Computed values

formula; space group; case; functional; remark; result; experimental value
ordered Zn₀.₄Cd₀.₆Se₀.₄Te₀.₆; #44; under 2 GPa; r2SCAN+D4; -; computed Eg^dir 1.157 eV; -
ordered Cs₀.₅Rb₂.₅AuBr₂; #12; (001) biaxial strain, ε = -1%; HSE06; -; computed band gap 3.76 eV; -
TiSe; #62; -; PBEsol; -; volume per atom 16.8 Å³ per atom; volume 17.56 Å³/atom (diffraction)
hexagonal LiO; -; [0001]–[11-20] shear strain: +3%; r2SCAN; -; computed Eg^dir 2.842 eV; unstrained LiO (P63/mmc): optical gap 3.0 eV (powder, 295 K, UV/Vis diffuse reflectance)
ordered Ga₀.₇₅Al₀.₂₅P₀.₅As₀.₅; #42; [010]–[001] shear strain: +3.6%; DD-RSH-CAM; -; computed band gap 1.82 eV; -
MgZn4Se2Te3; R3m; -; HSE06; -; lowest q = 0 optical phonon frequency ν_opt (minus sign if imaginary) 29.44 1/cm; -
InGa₃PBi₃; #25; constrained to the InGa₃PSb₃ lattice; PET-OMat-S (machine-learned potential); without LO-TO splitting; highest phonon wavenumber at q = 0 (without LO–TO splitting) 282 1/cm; -
SnSi3; R-3m; -1.5% biaxial strain in the (0001) plane; PBEsol; -; lowest q = 0 optical phonon frequency ν_opt (minus sign if imaginary) 47.08 1/cm; -
Nb₄Ti₃Mo₂; #164; -; MACE-MPA-0 (machine-learned potential); -; "C44 35.44 GPa; VRH Poisson's ratio 0.412; longitudinal sound velocity vl (polycrystalline) 4.982 km/s; shear sound speed (polycrystalline) 1.927 km/s; Debye temperature from elastic constants 252.3 K"; -
PbO; Pnma; -1% biaxial strain in the (100) plane; TASK; -; computed band gap 2.93 eV; unstrained PbO (phase not stated): band gap 2.8 eV
Mg₂Pb₃; #166; [0001]–[11-20] shear strain: +3.6%; PBEsol; without LO-TO splitting; highest phonon wavenumber at q = 0 (without LO–TO splitting) 203 1/cm; -
TeO₃; #167; -; LDA; -; volume per atom 11.1 Å³ per atom; volume 11.27 Å³/atom (diffraction)
Al3B2P3As2; R3m; -1.5% biaxial strain in the (0001) plane; PBEsol; -; "total energy per atom referenced to zero strain 4.998 meV per atom; average in-plane stress (σxx + σyy)/2 (tensile > 0) -3.098 GPa"; -
LaTiP2; R-3m; -; PBEsol; -; E_f -1.30 eV atom⁻¹; -
BeMg₄SSe₄; #160; -; PET-OMat-S (machine-learned potential); -; volume per atom 24.2 Å³ per atom; -
Hf₂WPd; #123; +4.5% strain applied along the [110] axis; LDA+SOC; -; "DOS near EF (about ±0.2 eV) 0.731 states/eV per atom; avg. Fermi velocity vF 3.625 10⁵ m/s"; -
B2 PdCu; -; -; RPA@r2SCAN; -; E_f -0.17 eV atom⁻¹; formation enthalpy -25.3 kJ/mol
BaNb2O6; C2/m; -; MACE-MPA-0 (machine-learned potential); -; Debye temperature from elastic constants 359.8 K; -
ScPdNi₄; #216; -3% strain applied along the [110] axis; HSE06; -; volume per atom 12.5 Å³ per atom; -
In4AlN5; R3m; -1.5% uniaxial strain along [1-100]; HSE06; -; volume per atom 14.3 Å³ per atom; -
Ge₃N₂; #166; -; HISS; without LO-TO splitting; highest phonon wavenumber at q = 0 (without LO–TO splitting) 644 1/cm; -
MgAcSiBr; R-3m; -; HSE06+D3(BJ); -; effective mass of electrons 0.47 m_e; -
Hg3As2I2; C2/m; at 1 GPa; vdW-DF2; -; volume per atom 35.6 Å³ per atom; -
GaO; #44; +0.5% strain applied along the [010] axis; HSE06; -; computed Eg^dir 2.828 eV; -